DFT results

Q: What does optB88-vdW give for rhombohedral NbS₂ [R-3m, #166] (remark: without LO-TO splitting)?
A: The ω_max(Γ) is 384 cm⁻¹.
Measurements on NbS2 (3-layer polytype, R3m) find a highest zone-centre phonon of 450 cm⁻¹ (Raman spectroscopy).

Q: What does r2SCAN give for rhombohedral TlGaPAs [R3m, #160]?
A: The calculated density is 6.282 g/cm3, the nearest-neighbor distance averaged over all atoms is 2.468 angstrom, the lattice parameter along the a axis is 4.130 angstrom, the lattice parameter c is 40.79 angstrom and the mean bond length between the Tl site and its 4 nearest neighbours is 2.610 angstrom.

Q: What does PBEsol give for tetragonal La₂IrGaSb [P4/mmm, #123]?
A: The bulk modulus is 73 GPa.

Task: estimate the HISS result for orthorhombic Zr₂MgIn [Pmmm, #47] (in the Zr₂ZnIn lattice).
Answer: theoretical energy band gap 0.0 eV

Q: What does MACE-MPA-0 (machine-learned potential) give for cubic Ca₄Ni [Pm-3m, #221] (remark: without LO-TO splitting)?
A: The ω_max(Γ) is 197 cm⁻¹.

Q: What does PBEsol give for rhombohedral ordered PbS₀.₂Se₀.₄Te₀.₄ [R3m, #160]?
A: The elastic-constant Debye temperature TD is 200.1 K.

Task: estimate the MACE-MPA-0 (machine-learned potential) result for monoclinic ordered Ta₀.₅Nb₀.₅As₀.₅P₁.₅ [Cm, #8] (remark: without LO-TO splitting).
Answer: ω_max(Γ) 339 cm⁻¹

Task: estimate the r2SCAN result for Sc4P3Se [Pm-3m] (on the lattice of Sc4As3Se).
Answer: density of states N(E) averaged over approximately EF ± 0.2 eV 0.225 states/eV per atom

Q: What does r2SCAN give for rhombohedral GePb₉ [R3m, #160]?
A: The calculated density is 8.047 g/cm3, the nearest-neighbor distance averaged over all atoms is 2.927 angstrom, the lattice parameter along the a axis is 4.822 angstrom, the lattice parameter c is 59.56 angstrom and the mean bond length between the Pb site and its 4 nearest neighbours is 2.976 angstrom.

Task: estimate the HISS result for tetragonal Cu₂ZnSnS₄ [I-4, #82] (biaxial ε∥ = +2.4%, (001) plane).
Answer: theoretical Eg (direct) 2.014 eV, strain energy 5.934 meV atom⁻¹ and mean biaxial stress (tension positive) 1.944 GPa

Task: estimate the r2SCAN result for hexagonal Zr₃CoNi₂Al₃ [P-62m, #189].
Answer: lattice parameter along the a axis 6.822 angstrom, lattice parameter c 3.521 angstrom, calculated density 6.214 g/cm3 and nearest-neighbor distance averaged over all atoms 2.569 angstrom

Q: What does CHGNet 0.3.0 (machine-learned potential) give for orthorhombic SrCo₂O₃ [Cmmm, #65] (remark: doubtful: it relaxed to a cell whose proportions differ from the given one's by over 8%)?
A: The wavenumber of the lowest-lying optical phonon at the Brillouin zone centre (negative if imaginary) is 76.60 cm⁻¹.

Q: What does PBEsol give for orthorhombic Ti₂Ge [Fmmm, #69]?
A: The V/N is 16 Å3/atom.

Q: What does PBEsol give for ZnFeSb [P4/nmm]?
A: The heat of formation is 0.0 eV per atom.

Q: What does DD-RSH-CAM give for zincblende BeO (+2% biaxial strain parallel to (110), zero out-of-plane strain)?
A: The theoretical Eg (direct) is 11.07 eV.
When unstrained BeO (wurtzite, P63mc) is measured, the band gap is 10.63 eV (77 K, direct).

Q: What does EAM (force field) give for PtAl6 [C2/m]?
A: The wavenumber of the lowest-lying optical phonon at the Brillouin zone centre (negative if imaginary) is 84.64 cm⁻¹.

Q: What does MEAM (force field) give for cubic Laves phase TiCo₂ (biaxial ε∥ = +1%, (110) plane)?
A: The V/N is 12 Å3/atom.
Experimentally, unstrained TiCo2 (Fd-3m) has a volume of 12.55 Å³/atom (diffraction).

Q: What does HSE06 give for rhombohedral MgLa₂HfO₆ [R-3, #148]?
A: The theoretical Eg (direct) is 6.453 eV and the hole conductivity effective mass (directional harmonic mean) is 1.054 m_0.

Q: What does r2SCAN give for Hg4SSe2Te [Pmm2]?
A: The heat of formation is -0.2 eV per atom.

Task: estimate the PBEsol result for trigonal Ga₂AlP₃ [P3m1, #156].
Answer: V/N 20 Å3/atom

Q: What does r2SCAN give for rhombohedral Ni₅AuSn₆ [R-3, #148] (biaxial ε∥ = -2.25%, (0001) plane)?
A: The V/N is 17 Å3/atom.

Q: What does rVV10 give for trigonal HfVTi₂S₈ [P3m1, #156] (in the HfZrTi₂S₈ lattice)?
A: The largest atomic spin magnetic moment is 1.155 μB.

Task: estimate the HSE06 result for MgPbF6 [Fm-3m].
Answer: heat of formation -2.6 eV per atom

Q: What does PBEsol give for tetragonal ordered K₀.₅Na₀.₅MgAs [P4mm, #99]?
A: The wavenumber of the lowest-lying optical phonon at the Brillouin zone centre (negative if imaginary) is 85.77 cm⁻¹.

Task: estimate the PBEsol result for monoclinic IrSbP [P2₁/c, #14] (biaxial ε∥ = -3%, (001) plane) (remark: doubtful).
Answer: static relative permittivity 26

Task: estimate the PBEsol result for Zn2HgAsI3 [Pm].
Answer: CBM effective mass 0.12 m_0

Q: What does r2SCAN give for tetragonal KMnS₂ [I-4m2, #119] (remark: not the ground state)?
A: The wavenumber of the lowest-lying optical phonon at the Brillouin zone centre (negative if imaginary) is 105.4 cm⁻¹.

Q: What does HSE06 give for tetragonal YTi₂Rh₃ [P4/mmm, #123]?
A: The heat of formation is -1.0 eV per atom.

Task: estimate the r2SCAN result for triclinic CsTlCu₂Br₃Cl [P1, #1].
Answer: largest Cl–ligand distance in the first coordination shell 2.124 angstrom

Task: estimate the HSE06 result for tetragonal PdNi₂Ga [P4/mmm, #123] (+1.6% biaxial strain parallel to (110), zero out-of-plane strain) (remark: doubtful: it relaxed to a cell whose proportions differ from the given one's by over 8%).
Answer: density of states N(E) averaged over approximately EF ± 0.2 eV 0.264 states/eV per atom, spin polarization P close to the Fermi level 5.51 %, largest atomic spin magnetic moment 0.814 μB, strain energy 6.965 meV atom⁻¹ and mean biaxial stress (tension positive) 5.176 GPa

Task: estimate the MACE-MPA-0+D3(BJ) (machine-learned potential) result for monoclinic VF₅ [Cc, #9] (at 2 gigapascals).
Answer: V/N 15 Å3/atom
As measured, VF5 (Pnma) at ambient pressure has a volume of 14.16 Å³/atom (diffraction).

Task: estimate the PET-OMat-S (machine-learned potential) result for trigonal RuAl₅ [P-3m1, #164].
Answer: V/N 16 Å3/atom